Calculated properties

When HgSiSe (space group Pmn21) is calculated with PBEsol, the lowest q = 0 optical phonon frequency ν_opt (minus sign if imaginary) is 33.76 cm^-1.
We ran PET-OMat-S (machine-learned potential) on MnFe5Al3 intermetallic (space group Fmm2) (remark: doubtful: the cell and its end members may not have kept one structure) and found that its Mn2Al–Fe2Al mixing energy (I4/mmm endmembers as reference) is 50.63 meV atom⁻¹.
We ran LDA on Freon 12 (space group Fdd2) (remark: doubtful: it relaxed to a cell whose proportions differ from the given one's by over 8%) and found that its lowest q = 0 optical phonon frequency ν_opt (minus sign if imaginary) is 18.98 cm^-1.
We ran HSE06 on ordered Sn0.3Si0.7 (space group I-4m2) (under biaxial strain of -1.5% in the (001) plane, other dimensions fixed) and found that its density of states within about 0.2 eV of the Fermi energy is 0.077 states/eV per atom, its E_strain is 6.244 meV atom⁻¹ and its average in-plane normal stress (+ tensile, − compressive) is -2.838 GPa.
When Nb4V3WAl4 intermetallic (space group P2/m) is calculated with N12, the formation energy is -0.19 eV/atom.
Measurements on Pt3Ag (Pm-3m) find a volume of 14.83 Å³/atom (diffraction). When Pt3Ag intermetallic (space group C2/m) is calculated with vdW-DF2, the volume per atom is 17.8 Å³ per atom.
We ran rVV10 on Ga2SeTe2 (space group R-3m) and found that its elastic constant C33 is 50.60 GPa, its elastic constant C44 is 5.58 GPa and its ν_VRH is 0.390.
We ran PBEsol on Pt2Ir2Sr4C3N (space group Fmmm) and found that its volume per atom is 19.0 Å³ per atom.
When the zinc cadmium aluminum selenide Zn2CdAl2Se6 (space group P1) is calculated with PBEsol, the computed energy gap is 1.61 eV.
We ran HSE06 on Sc2O2Se (space group P-3m1) and found that its computed energy gap is 2.10 eV.
We ran MS0 on Sc4AuAg3 intermetallic (space group P4/mmm) and found that its volume per atom is 19.7 Å³ per atom.
When BaCu2Al intermetallic (space group R-3m) (+2.25% axial strain in the [0001] direction) is calculated with r2SCAN, the unit-cell parameter a is 4.291 Å, the lattice constant c is 17.59 Å, the density ρ is 5.177 g/cc, the nearest-neighbor distance averaged over all atoms is 2.680 Å, the shortest Al nearest-neighbour distance is 2.496 Å and the maximum first-shell bond length around aluminum is 2.496 Å.
We ran evGW0@PBEsol on the strontium yttrium fluoride SrYF5 (space group P-1) and found that its computed energy gap is 9.72 eV.
We ran AM05 on ZnRh3 intermetallic (space group P-6m2) and found that its formation energy is -0.09 eV/atom.
We ran PBEsol on Ta2W3Ni (space group R-3m) and found that its volume per atom is 15.9 Å³ per atom.
When Na3In3SeS5 (space group P31m) is calculated with HSE06 (remark: doubtful: it includes the strain energy of another functional's geometry), the NaInSe2–NaInS2 mixing energy (P-3m1 endmembers as reference) is 4.434 meV atom⁻¹.
When the sodium calcium magnesium arsenide Na2CaMgAs2 (space group P-4m2) is calculated with PBEsol, the bulk modulus B is 29 GPa.
We ran r2SCAN on Cd2BeSeTe2 (space group Imm2) and found that its transverse sound velocity vt of the polycrystalline aggregate is 1.850 km s⁻¹ and its elastic Debye temperature θD is 202.1 K.
When In7As2Sb5 (space group R3m) is calculated with revPBE0, the computed Eg (direct) is 0.396 eV.
When LaRa2SbO6 (space group R-3) (uniaxial strain ∥ [11-20]: +1.5%, transverse dimensions constant) is calculated with r2SCAN (remark: doubtful: the reference from which the result counts may be unsound), the E_strain is 1.860 meV atom⁻¹.
We ran SevenNet-l3i5 (machine-learned potential) on NaLiZnTe2 (space group P3m1) (remark: without LO-TO splitting) and found that its highest optical phonon frequency at Γ is 314 cm^-1.
Experimentally, In0.5Al0.5P (alloy, F-43m) has a smallest direct gap of 2.69 eV (film, 5 K). We ran GW (G₀W₀@r2SCAN) on ordered In0.5Al0.5P (space group P-4m2) ((001)-plane biaxial strain: +1%) and found that its computed Eg (direct) is 2.566 eV.
We ran AM05 on La4NiIn3 (space group Pmm2) (remark: doubtful: it includes the strain energy of another functional's geometry) and found that its formation energy is -0.36 eV/atom.
When Co2Ca2BSi (space group Immm) is calculated with HSE06 (remark: without LO-TO splitting), the highest optical phonon frequency at Γ is 813 cm^-1.